DFT results

When unstrained SeZn (F-43m) is measured, the thermal conductivity is 19 W/(m K) (300 K) and the thermal conductivity is 18 W/(m K) (polycrystal, CVD). When unstrained SeZn (cubic, F-43m) is measured, the thermal conductivity is 18 W/(m K) (single crystal). zinc-blende SeZn in F-43m, no. 216 (under uniaxial strain of +3% in the [111] direction) was studied in PET-MAD-S 1.6 (machine-learned potential), where its mean lattice thermal conductivity at 300 K equals 19.28 W/(m K), its lattice thermal conductivity across the c axis at 300 K equals 19.27 W/(m K), its lattice thermal conductivity along the c axis at 300 K equals 19.28 W/(m K) and its mean lattice thermal conductivity at 300 K with a single isotope of each element equals 20.57 W/(m K).
Within r²SCAN+SOC, AgCs3K2Sb2 in R-3m, no. 166 (-1.5% isotropic strain within the (0001) plane) is found to have a volume of 41 Å³/atom.
RuTa2 in I4/mmm, no. 139 was studied in r2SCAN, where its resistivity at 300 K equals 45 μΩ cm.
Cs3In2O6Tl in C2/m, no. 12 was studied in PBEsol, where its static dielectric constant equals 16.
NiP2Si in C2, no. 5 was studied in HSE06, where its volume equals 17 Å³/atom.
ordered Hg0.5Zn0.5Te in Cm, no. 8 was studied in r2SCAN, where its volume equals 32 Å³/atom.
O4SeZn in I4_1/a, no. 88 was studied in rVV10, where its elastic constant C33 equals 29.69 GPa, its elastic constant C44 equals 24.82 GPa and its Poisson's ratio (Hill average) equals 0.297.
Within HSE06, Al2SnSe in I-42d is found to have a computed band gap of 1.6 eV.
Within vdW-DF-cx, TaW3 in Cmcm, no. 63 is found to have a volume of 16 Å³/atom.
Within r2SCAN, ordered Sc0.5Ga0.5N in P2/m, no. 10 is found to have a mean distance from the Ga site to its 6 nearest neighbours of 2.162 Å.
Al3Bi4Ga3P2 in P3m1, no. 156 was studied in PET-MAD-S 1.6 (machine-learned potential), where its bulk modulus equals 50 GPa.
Within LDA, As2Na4Zn in R-3m, no. 166 (-1.6% isotropic strain within the (0001) plane) is found to have a computed band gap of 0.4 eV.